crystal  space group  case  method  remark  result  measured
ordered In₀.₅Ga₁.₅O₃  Cm, monoclinic  +0.8% [001] uniaxial strain  PBE  doubtful: the differences between the cells may be largely numerical noise or rounding  hole mass (harmonic mean over directions) 3.528 m_e  -
Cd₂MgS₄Zn  P3m1, trigonal  -  PW91  -  hole mass (harmonic mean over directions) 0.457 m_e  -
CdZnTe2  P3m1  -  PBEsol  -  hole mass (harmonic mean over directions) 0.187 m_e  -
GaO₁₀Sb₄V  Cm, monoclinic  -2.4% biaxial strain in (001), no Poisson relaxation  LDA  doubtful  hole mass (harmonic mean over directions) 2.776 m_e  -
WMoS2Te2  -  sheet  PBEsol  -  hole mass (harmonic mean over directions) 0.566 m_e  -
Cl₅O₄Re₂  P1, triclinic  under biaxial strain of -0.75% in the (001) plane  PBEsol  doubtful  hole mass (harmonic mean over directions) 5.368 m_e  -
Bi₂FeLaO₆  R3, rhombohedral  at 10 GPa  r²SCAN  doubtful  hole mass (harmonic mean over directions) 2.026 m_e  -
Ga2Al3BN6  Cm  -  PBEsol  -  hole mass (harmonic mean over directions) 0.690 m_e  -
Li8SiGeO8  Amm2  +0.8% uniaxial strain along [010]  GLLB-SC  doubtful  hole mass (harmonic mean over directions) 3.333 m_e  -
alpha-Br₃CsPb  -  -  PBE  -  hole mass (harmonic mean over directions) 0.181 m_e  Br3CsPb (Pnma): hole mass = 0.24 m_e (single crystal, angle-resolved photoelectron spectroscopy)
Hf₂LaNaO₆  Fm3̄m, cubic  -  PBEsol  doubtful  hole mass (harmonic mean over directions) 1.363 m_e  -
WMo3S8  Pmm2  -  GFN1-xTB (tight binding)  doubtful: it relaxed to a cell whose proportions differ from the given one's by over 8%  hole mass (harmonic mean over directions) 0.943 m_e; shear modulus (Hill average) 27.83 GPa; Young's modulus (Hill average) 71.60 GPa; Poisson's ratio (Hill average) 0.286  -
BrCsF  I4/mmm, tetragonal  under biaxial strain of -1.5% in the (001) plane  PBEsol  doubtful  hole mass (harmonic mean over directions) 2.543 m_e  -
ordered Hf₀.₇₅Zr₀.₂₅O₂  C2/m, monoclinic  -  PBE  -  hole mass (harmonic mean over directions) 2.010 m_e  -
Ag₂S₆TiW  R3, rhombohedral  in the unit cell of Ag₂HfWS₆  PBE  -  hole mass (harmonic mean over directions) 0.983 m_e  -
SnSiO4  P2  +1.2% biaxial strain in the (100) plane  vdW-DF-cx  -  hole mass (harmonic mean over directions) 4.308 m_e  -
O₂Ti  P6₂22, hexagonal  -  PBEsol  doubtful  hole mass (harmonic mean over directions) 1.655 m_e  O2Ti (anatase, I41/amd): hole mass = 0.8 m_e
Sr2InVO6  Fm-3m  -  GLLB-SC  doubtful  hole mass (harmonic mean over directions) 1.544 m_e  -
In2O3  R-3  +3.6% shear strain between [0001] and [11-20]  r²SCAN  doubtful  hole mass (harmonic mean over directions) 1.960 m_e  -
MgNbO₆Ta  P4̄2₁m, tetragonal  -  r²SCAN  -  hole mass (harmonic mean over directions) 1.969 m_e  -
KLiTaNbO6  R3  -  PBEsol  doubtful  hole mass (harmonic mean over directions) 2.197 m_e  -
RbLaHf2O6  P4/mmm  -  PBE  doubtful  hole mass (harmonic mean over directions) 1.524 m_e  -
InAlP2  R3m  +2% biaxial strain in the (0001) plane  r²SCAN  -  hole mass (harmonic mean over directions) 0.327 m_e  -
Ga5PAs4  R3m  +1% biaxial strain in the (0001) plane  PBE  doubtful: the gap is so narrow that the bands may be inverted  hole mass (harmonic mean over directions) 0.052 m_e  -
La₂MgO₄  I4/mmm, tetragonal  +0.8% [110] uniaxial strain  LDA  doubtful  hole mass (harmonic mean over directions) 1.840 m_e  -
YAlO3  Imma  -  LDA  doubtful  hole mass (harmonic mean over directions) 0.998 m_e  -
BaO₈P₂Sn  C2/m, monoclinic  -  r2SCAN+D3(BJ)-ATM  doubtful  hole mass (harmonic mean over directions) 2.356 m_e  -
ordered GaTe₀.₇₅Se₀.₂₅  P3m1, trigonal  -  r2SCAN+D3(BJ)  -  hole mass (harmonic mean over directions) 0.254 m_e  -
monoclinic HfO₂  P2₁/c, monoclinic  under biaxial strain of +0.5% in the (010) plane  LDA  doubtful  hole mass (harmonic mean over directions) 2.422 m_e  -
AsBi₃O₇  P1̄, triclinic  -  PBE  -  hole mass (harmonic mean over directions) 1.917 m_e  -
ordered W₀.₇₅Mo₀.₂₅S₂  P6̄m2, hexagonal  +2.25% biaxial strain in (0001), no Poisson relaxation  GFN1-xTB (tight binding)  -  hole mass (harmonic mean over directions) 0.666 m_e; energy relative to the unstrained cell 12.11 meV/atom; mean in-plane stress, positive in tension 4.790 GPa  -
LaLuO₃  P3m1, trigonal  -  PBEsol  -  hole mass (harmonic mean over directions) 1.148 m_e; shear modulus (Hill average) 32.21 GPa; Young's modulus (Hill average) 89.56 GPa; elastic constant C11 224.8 GPa; elastic constant C12 153.2 GPa  -